Simulation summary

formula; space group; method; result; experiment
Ni4Zr3As4; Immm; r2SCAN; "density ρ 8.06 g/cm3; E_hull (compound itself excluded from the hull) 68 meV atom⁻¹; energy of cohesion 5.10 eV/atom; density of states at the Fermi level 0.41 per eV per atom"; -
diindium tritelluride (In2Te3); P-3m1; HSE06+D3; volume per atom 29.3 Å3/atom; In2Te3 (F-43m): volume 35.18 Å³/atom (diffraction)